With DFT (PBEsol), we obtain for Cs2LiAgBr4 [#99] a bulk modulus K of 17 GPa.

With PET-MAD-S 1.6 (machine-learned potential), we obtain for Sr4IrPt3Si4 [#121] a bulk modulus K of 23 GPa.

With PET-MAD-S 1.6 (machine-learned potential), we obtain for MgHg2S3 [#44] a bulk modulus K of 55 GPa.

Calculations on LiMg3W2Pd18 [#107] with MACE-MPA-0 (machine-learned potential) yield a bulk modulus K of 137 GPa.

Calculations on Ag3Cu7 [#166] with DFT (PBEsol) yield a bulk modulus K of 146 GPa.

With DFT (r2SCAN), we obtain for Ca4Au3Bi [R-3m] a bulk modulus K of 42 GPa.

Calculations on CaRuO3 [P6322] with N12 yield a bulk modulus K of 117 GPa.

Calculations on Ni2V2O7 [#15] with MACE-MPA-0 (machine-learned potential) (remark: not the ground state) yield a bulk modulus K of 45 GPa.

Calculations on La2AgAu [#31] with SevenNet-l3i5 (machine-learned potential) yield a bulk modulus K of 55 GPa.

With AFQMC, we obtain for AlSb [#216] a bulk modulus K of 63 GPa. Experimentally, AlSb (F-43m) has a bulk modulus of 58.2 GPa.

With DFT (r2SCAN), we obtain for V3Cr3Ge2 [#155] a bulk modulus K of 226 GPa.

Calculations on Fe3CoNi12 [#123] with DFT (PBEsol) yield a bulk modulus K of 228 GPa.

With DFT (PBEsol), we obtain for Mg2Cd2Se3Te [R3m] a bulk modulus K of 46 GPa.

Calculations on Ga2AlN2P [#44] with DFT (PBEsol) yield a bulk modulus K of 140 GPa.

Calculations on Co6Zn2CdSi3 [Cmmm] with DFT (PBEsol) (remark: doubtful: it relaxed to a cell whose proportions differ from the given one's by over 8%) yield a bulk modulus K of 195 GPa.

Calculations on B2Al8P2Sb7As [#6] with MACE-MPA-0 (machine-learned potential) yield a bulk modulus K of 65 GPa.

Calculations on HgMg2S2Se [#8] with DFT (PBEsol) yield a bulk modulus K of 54 GPa.

Calculations on MnCo4Ga5 [#123] with DFT (r2SCAN) (remark: doubtful) yield a bulk modulus K of 148 GPa.

With DFT (r2SCAN), we obtain for Ba2Al3GaSe8 [#6] a bulk modulus K of 30 GPa.

With DFT (PBEsol), we obtain for BaSn2O3 [#15] a bulk modulus K of 44 GPa.

With rVV10, we obtain for HfZrVS6 [#146] a bulk modulus K of 40 GPa.

With SevenNet-l3i5 (machine-learned potential), we obtain for LaPTe [#62] a bulk modulus K of 54 GPa.

Calculations on Hf2Zr3Se10 [#12] with rVV10 yield a bulk modulus K of 36 GPa.

Calculations on MgLaNO [#29] with SevenNet-l3i5 (machine-learned potential) yield a bulk modulus K of 98 GPa.